orthorhombic BeSiN2 in Pna21, -1.5% biaxial strain in the (010) plane; TASK; calculated direct band gap: 6.759 eV
KAgHgS2 in C2/m, +3% biaxial strain in the (010) plane, other dimensions held; HLE16; calculated direct band gap: 1.478 eV
cadmium disulfate in P-1; hybrid DFT (HSE06); calculated direct band gap: 6.374 eV
ordered Ga<sub>0.2</sub>Al<sub>0.8</sub>As in I-4m2, uniaxial ε_[110] = +2%, ε<sub>⊥</sub> = 0; B3PW91; calculated direct band gap: 2.412 eV
MgCu2SiSe4 in Pmn21, +4.5% biaxial strain in the (010) plane, other dimensions held; DFT (PBEsol); calculated direct band gap: 0.483 eV
MgHgCdS<sub>3</sub> in P3m1, at the lattice parameters of MgHgZnS<sub>3</sub>; DFT (LDA); calculated direct band gap: 0.847 eV
TiBr<sub>2</sub>I<sub>2</sub> in Cmmm, sheared by +1.8% between the [001] and [100] axes; SCAN; calculated direct band gap: 0.545 eV
cesium cyanide in Pmmn; hybrid DFT (HSE06); calculated direct band gap: 6.827 eV; Hill-averaged shear modulus G<sub>H</sub>: 2.90 GPa; Hill-averaged Young's modulus: 8.04 GPa; isotropic Poisson ratio (VRH): 0.385; polycrystalline longitudinal sound velocity: 2.376 km s⁻¹; polycrystalline transverse sound velocity: 1.027 km s⁻¹
PtI2Br in C2/c; DFT (LDA) (remark: doubtful: the gap is so narrow that the bands may be crossed or inverted); calculated direct band gap: 0.033 eV
Be<sub>2</sub>BO<sub>3</sub>H in R-3c, ε<sub>biax</sub> = -3% in the (0001) plane; r²SCAN+rVV10; calculated direct band gap: 6.702 eV
orthorhombic MgSiN2 in Pna21, +1.6% uniaxial strain along [001]; DFT (PBEsol); calculated direct band gap: 4.358 eV [experiment: MgSiN2 (Pna21): smallest direct gap = 6.35 eV (film, optical transmittance)]
CaGeBr<sub>6</sub> in Fm-3m, at the lattice parameters of SrGeBr<sub>6</sub>; hybrid DFT (HSE06); calculated direct band gap: 0.885 eV
Bi<sub>2</sub>Si<sub>3</sub>O<sub>9</sub> in P6<sub>3</sub>/m, P = 8 GPa; HLE17; calculated direct band gap: 4.362 eV
K4WO5 in I4, +2% biaxial strain in the (110) plane; hybrid DFT (HSE06); calculated direct band gap: 4.649 eV; energy relative to the unstrained structure: 0.400 meV/atom; mean in-plane stress σ<sub>∥</sub> (positive = tensile): 0.346 GPa
C26H16Te2 in P21/c; DFT (LDA); calculated direct band gap: 1.906 eV
As<sub>2</sub>S<sub>7</sub> in P-1; PBE0; calculated direct band gap: 2.839 eV
InSc<sub>2</sub>Al<sub>4</sub>N<sub>7</sub> in R3m, ε<sub>biax</sub> = +2% in the (0001) plane; GW (G0W0 from HSE06); calculated direct band gap: 3.045 eV
Sn<sub>2</sub>PN<sub>3</sub> in P2<sub>1</sub>; hybrid DFT (HSE06); calculated direct band gap: 1.094 eV
SrHfP2O8 in P-3m1; hybrid DFT (HSE06); calculated direct band gap: 6.201 eV; harmonic average of the effective mass of holes over crystal directions: 2.039 m_0
carbon disulfide in P4<sub>2</sub>/mnm; HSE06+D3; calculated direct band gap: 4.068 eV
BaSrZrTiO<sub>6</sub> in F-43m, uniaxial strain ∥ [001]: +3%; hybrid DFT (HSE06); calculated direct band gap: 3.767 eV
InSbO4 in Cmmm; DFT (r2SCAN) (remark: doubtful: two programs disagree under PBEsol); calculated direct band gap: 1.329 eV
RuAl<sub>2</sub> in Fddd, uniaxial strain ∥ [010]: +1.2%; hybrid DFT (HSE06); calculated direct band gap: 1.727 eV; energy relative to the unstrained structure: 1.888 meV/atom; σ (uniaxial, tension positive): 3.666 GPa
cristobalite-like germanium diselenide in I-42d; GW (G0W0 from PBEsol); calculated direct band gap: 2.644 eV [experiment: GeSe2 (P21/c): band gap = 2.5 eV (crystalline)]